Simulation summary

With optB88-vdW, we obtain for K2NaLiZn2Se4 [C222, orthorhombic] a calculated lowest direct bandgap of 1.406 eV. Calculations on Pb4S2SeTe [P4mm, tetragonal] (uniaxial ε_[100] = +4.5%, ε⊥ = 0) with HISS+SOC (remark: doubtful: the gap is so narrow that the bands may be crossed or inverted) yield a calculated lowest direct bandgap of 0.561 eV. Calculations on TlNbO4 [P2/c, monoclinic] with GW (G0W0 from HSE06) yield a calculated lowest direct bandgap of 4.108 eV. Calculations on BaScLiSSe2 [Cmcm] (+2% biaxial strain in the (100) plane, other dimensions held) with HISS yield a calculated lowest direct bandgap of 2.836 eV, an E_strain of 7.285 meV atom⁻¹ and a direction-averaged in-plane stress σip (positive for tension) of 2.385 GPa. With vdW-DF2, we obtain for Rb2PdF6 [P-3m1] (on the lattice of K2PdF6) a calculated lowest direct bandgap of 1.869 eV. Calculations on Ti2Pt2SnSi [P-4m2, tetragonal] with mTASK yield a calculated lowest direct bandgap of 1.310 eV. With DFT-PBEsol, we obtain for Ba2BiSbO6 [R-3, rhombohedral] ((0001) plane strained biaxially by -2%) a calculated lowest direct bandgap of 2.757 eV. Calculations on aluminium arsenide (shear strain of +1.2% between the [001] and [110] directions) with DFT-HSE06 yield a calculated lowest direct bandgap of 2.832 eV. Experiment gives unstrained AlAs (F-43m) a smallest direct gap of 3.1 eV. Calculations on hexagonal cadmium(II) sulfide ((0001) plane strained biaxially by +1.5%) with mBJ yield a calculated lowest direct bandgap of 2.655 eV. As measured, unstrained CdS (P63mc) has a band gap of 2.42 eV (bulk). Calculations on SiC [I212121] with HSE12 yield a calculated lowest direct bandgap of 0.165 eV. As measured, SiC (cubic, F-43m) has a smallest direct gap of 6.0 eV (300 K). Calculations on zinc-blende aluminium nitride (-0.75% uniaxial strain parallel to [111]) with QSGW yield a calculated lowest direct bandgap of 6.823 eV. As measured, AlN (F-43m) has a smallest direct gap of 5.93 eV (film, spectroscopic ellipsometry). Calculations on ordered Sc0.5Al0.5N [I41/amd, tetragonal] ((001) plane strained biaxially by +0.75%) with PBE0 yield a calculated lowest direct bandgap of 2.850 eV.